Simulation summary

## Ti4Al3Ag (space group I4/mmm)
PET-OMAD-S (machine-learned potential) results
atomic volume: 15.9 A^3/atom

## CuC2NH2Br (space group P-1, triclinic), (010) plane strained biaxially by -2.4%
r2SCAN+D3(BJ) results
atomic volume: 13.1 A^3/atom
lab value: unstrained CuC2NH2Br (P-1): volume = 13.89 Å³/atom (120 K, diffraction)

## NaSbSr (space group F-43m, cubic)
r2SCAN results
atomic volume: 37.2 A^3/atom

## AsCaMgPSr (space group Cmc21, orthorhombic)
PET-OMat-S+D3(BJ) (machine-learned potential) results
atomic volume: 24.6 A^3/atom

## RbKO2 (space group C2/c)
PBEsol results
atomic volume: 20.1 A^3/atom

## Ca2AuBi (space group Fm-3m), -2.25% biaxial strain in the (001) plane
r2SCAN results
atomic volume: 26.2 A^3/atom

## NbNi2TiZn2 (space group P-3m1, trigonal), under 5 GPa pressure
PBEsol results
atomic volume: 12.8 A^3/atom

## titanium(IV) sulfide (TiS2) (space group P42/mnm, tetragonal), under 4 GPa pressure
LDA results
atomic volume: 17.7 A^3/atom
lab value: TiS2 (C2/m) at ambient pressure: volume = 39.12 Å³/atom (diffraction)

## AgPt2Ta (space group I4/mmm, tetragonal)
PET-OMat-S (machine-learned potential) results
atomic volume: 16.2 A^3/atom

## NbS4Ti (space group P-1, triclinic)
r2SCAN+D3(BJ) results
atomic volume: 19.1 A^3/atom

## AsGa4NP2 (space group R3m, rhombohedral)
PBEsol results
atomic volume: 18.5 A^3/atom

## AgHfPt2 (space group P4/mmm, tetragonal)
r2SCAN results
atomic volume: 17.0 A^3/atom

## ordered Hf0.8Zr0.2S1.8Te0.2 (space group P3m1, trigonal), ε_[11-20] = -1.5%, uniaxial
r2SCAN+D3(BJ) results
atomic volume: 23.0 A^3/atom

## Hg3MgSe2Te2 (space group R3m)
optPBE-vdW results
atomic volume: 33.2 A^3/atom

## InNa2PS4 (space group I-42m, tetragonal)
r2SCAN results
atomic volume: 24.7 A^3/atom

## Br3CaClInTl (space group Cm, monoclinic)
LDA results
remark: doubtful: it relaxed to a cell whose proportions differ from the given one's by over 8%
atomic volume: 29.1 A^3/atom

## Cd2Cu (space group Fm-3m, cubic)
HSE06 results
atomic volume: 20.8 A^3/atom

## N7Sc6Y (space group I4/mmm, tetragonal)
HSE06 results
atomic volume: 11.8 A^3/atom

## AgGaZr2 (space group P4/mmm, tetragonal)
HSE06 results
atomic volume: 19.2 A^3/atom

## cubic antiperovskite AsMg3N, under 10 GPa pressure
LAK results
atomic volume: 13.6 A^3/atom

## GeHgLi2S2Te2 (space group C2, monoclinic)
optB88-vdW results
atomic volume: 26.3 A^3/atom

## B2CrV (space group Amm2, orthorhombic)
r2SCAN results
atomic volume: 8.6 A^3/atom

## BrCaI2K (space group P1, triclinic), (001) plane strained biaxially by +2%
r2SCAN results
atomic volume: 43.0 A^3/atom

## Al3As3Ga2NP (space group Cm, monoclinic)
PBEsol results
atomic volume: 19.4 A^3/atom

## Li3RhO4 (space group Cmmm), -2% biaxial strain in the (010) plane
HSE06 results
atomic volume: 8.6 A^3/atom

## ordered Ga0.25Al0.75P0.5As0.5 (space group R3m, rhombohedral)
N12 results
atomic volume: 21.0 A^3/atom

## PdPtS2 (space group I4122, tetragonal)
PBEsol results
atomic volume: 18.3 A^3/atom

## scandium monoantimonide (ScSb) (space group P63/mmc, hexagonal), under 2 GPa pressure
N12 results
atomic volume: 23.7 A^3/atom
lab value: ScSb (Fm-3m) at ambient pressure: volume = 25.14 Å³/atom (diffraction)

## HfSnTi2 (space group Cmcm, orthorhombic)
PET-OMat-S (machine-learned potential) results
atomic volume: 19.2 A^3/atom

## Rb4AuI3 (space group Cmmm), at 2 GPa
r2SCAN results
atomic volume: 42.7 A^3/atom

## TaGeSb (space group P4/nmm)
PBEsol results
atomic volume: 18.7 A^3/atom

## Ni2SnTa (space group Fm-3m, cubic)
PET-OMat-S (machine-learned potential) results
atomic volume: 14.8 A^3/atom